1T-titanium diselenide; DFT-PBEsol; unit-cell edge length a: 3.471 angstrom; lattice parameter c: 5.965 angstrom; vs experimental value: a = 3.535 Å (CdI2 type)
Hg3AsS4Cl (P6_3mc); BLYP (remark: it relaxed far from the starting structure); unit-cell edge length a: 7.709 angstrom; lattice parameter c: 18.452 angstrom; vs experimental value: a = 7.45, c = 9.022 Å (single crystal, 293 K, single-crystal X-ray diffraction)
tungsten oxide tetrafluoride (P-1); revPBE+D3 (remark: D3 may have made this false); unit-cell edge length a: 5.242 angstrom; cell length b: 8.871 angstrom; lattice parameter c: 8.896 angstrom; unit-cell parameter α: 112.25 °; angle between the a and c axes: 93.12 °; γ: 93.41 °
LuAg2 (I4/mmm); r²SCAN+D3; unit-cell edge length a: 3.605 angstrom; lattice parameter c: 9.062 angstrom; vs experimental value: a = 3.628, c = 9.113 Å (MoSi2 type)
C40 TaSi2 (P6422); PBE0; unit-cell edge length a: 4.769 angstrom; lattice parameter c: 6.559 angstrom; vs experimental value: a = 4.773, c = 6.552 Å (CrSi2 type)
Ba2ZnV2O8 (P21/c); DFT (r2SCAN); unit-cell edge length a: 7.975 angstrom; cell length b: 16.245 angstrom; lattice parameter c: 6.172 angstrom; angle between the a and c axes: 90.48 °
Mo5Ge3 (P6_3/mcm); DFT-PBE; unit-cell edge length a: 7.455 angstrom; lattice parameter c: 5.143 angstrom
defect chalcopyrite cadmium indium telluride; rev-vdW-DF2; unit-cell edge length a: 6.298 angstrom; lattice parameter c: 12.552 angstrom; vs experimental value: a = 6.205, c = 12.4 Å (thiogallate)
corundum-type Mg4Ta2O9; DFT-PBE; unit-cell edge length a: 5.207 angstrom; lattice parameter c: 14.174 angstrom; vs experimental value: a = 5.163, c = 14.035 Å (single crystal, single-crystal X-ray diffraction)
CaZn2 (Imma); r²SCANh; unit-cell edge length a: 4.567 angstrom; cell length b: 7.335 angstrom; lattice parameter c: 7.470 angstrom; vs experimental value: a = 4.591, b = 7.337, c = 7.667 Å (on the paper's own axes)
BaSm2ZnO5 (Pnma); PBE+D3; unit-cell edge length a: 12.558 angstrom; cell length b: 5.809 angstrom; lattice parameter c: 7.211 angstrom; vs experimental value: a = 12.588, b = 5.812, c = 7.205 Å (diffraction, on the paper's own axes)
TiBr4 (Pa-3); BLYP (remark: it relaxed far from the starting structure); unit-cell edge length a: 20.630 angstrom; vs experimental value: a = 11.25 Å (cubic, SnI4 type)
rock salt lead(II) telluride (Fm-3m); r²SCANh; unit-cell edge length a: 6.523 angstrom; vs experimental value: a = 6.462 Å (rocksalt, 300 K)
pyrite-type rhodium diselenide (Pa-3); rev-vdW-DF2; unit-cell edge length a: 6.057 angstrom; vs experimental value: a = 6.002 Å (pyrite)
red bronze KMo3O9 (C2/m); vdW-DF-cx; unit-cell edge length a: 14.522 angstrom; cell length b: 7.692 angstrom; lattice parameter c: 6.383 angstrom; angle between the a and c axes: 92.41 °
TmZn (Pm-3m); DFT (r2SCAN); unit-cell edge length a: 3.491 angstrom; vs experimental value: a = 3.514 Å (diffraction)
V5Ge3 (I4/mcm); HSEsol; unit-cell edge length a: 9.572 angstrom; lattice parameter c: 4.782 angstrom; vs experimental value: a = 9.55, c = 4.83 Å (W5Si3 type)
NbMn2 (P6_3/mmc); DFT-PBE; unit-cell edge length a: 4.814 angstrom; lattice parameter c: 7.923 angstrom; vs experimental value: a = 4.88, c = 7.98 Å (C14 Laves, MgZn2-type, 100 K, single crystal XRD)
CsTa3O6(SeO3)2 (P-3m1); HSE06+D3; unit-cell edge length a: 5.522 angstrom; lattice parameter c: 10.400 angstrom; vs experimental value: a = 5.515, c = 10.571 Å (293 K, diffraction)
GdPd (Cmcm); r²SCAN+D3; unit-cell edge length a: 3.740 angstrom; cell length b: 10.591 angstrom; lattice parameter c: 4.516 angstrom; vs experimental value: a = 3.736, b = 10.55, c = 4.548 Å (diffraction, on the paper's own axes)
BaNd2Ti3O10 (P2_1/m); B3LYP (remark: it relaxed far from the starting structure); unit-cell edge length a: 7.721 angstrom; cell length b: 7.652 angstrom; lattice parameter c: 14.758 angstrom; angle between the a and c axes: 97.71 °
Heusler Ni2HfAl (Fm-3m); r²SCAN0; unit-cell edge length a: 6.021 angstrom; vs experimental value: a = 6.08 Å
Pb2VO2(SeO3)2Cl (P21); rev-vdW-DF2; unit-cell edge length a: 8.354 angstrom; cell length b: 5.320 angstrom; lattice parameter c: 10.687 angstrom; angle between the a and c axes: 111.49 °; vs experimental value: a = 8.333, b = 5.317, c = 10.71 Å (single crystal, 293 K, single-crystal X-ray diffraction, on the paper's own axes)
Ni3(BO3)2 (Pnnm); hybrid DFT (HSE06); unit-cell edge length a: 4.454 angstrom; cell length b: 5.409 angstrom; lattice parameter c: 8.312 angstrom; vs experimental value: a = 4.459, b = 5.396, c = 8.297 Å (diffraction, on the paper's own axes)